DFT results

crystal; symmetry; functional; enthalpy of formation [eV atom⁻¹]; experiment
triclinic cupric tungstate; #2; r²SCAN; -1.8; formation enthalpy = -1105 kJ/mol (298 K)
monoclinic disodium hexatitanate (Na2Ti6O13); #12; SCAN; -3.2; formation enthalpy = -6320 kJ/mol (powder, 298.15 K, hydrofluoric acid solution calorimetry)